DFT results

Task: estimate the MACE-MPA-0 (machine-learned potential) result for CuMn₂InTe₄ (I4̄2m, no. 121) (remark: without LO-TO splitting).
Answer: top zone-centre optical mode 173 1/cm

Task: estimate the LDA result for W₃ReS₂Se₆ (Pm, no. 6) ((001) biaxial strain, ε = +0.5%).
Answer: density of electronic states g(E) within roughly 0.4 eV on either side of the Fermi level 0.206 states/eV per atom

When Cd0.5Zn0.5S0.5Se0.5 (wurtzite, P63mc) is measured, the band gap is 2.43 eV (film, 300 K, optical transmission).
Task: estimate the GGA-PBEsol result for CdZnSSe (Pmm2).
Answer: calculated band gap E_g 0.9 eV

In the lab, ScFe2 (P63/mmc) shows a net moment of 0.773 μB/atom (at 4 K, from magnetisation isotherms, on a powder).
Q: What does GGA-PBE give for C14 ScFe₂ (P6₃/mmc, no. 194) ((101̄0) biaxial strain, ε = -2%)?
A: The total magnetic moment per atom is 0.8 μB per atom.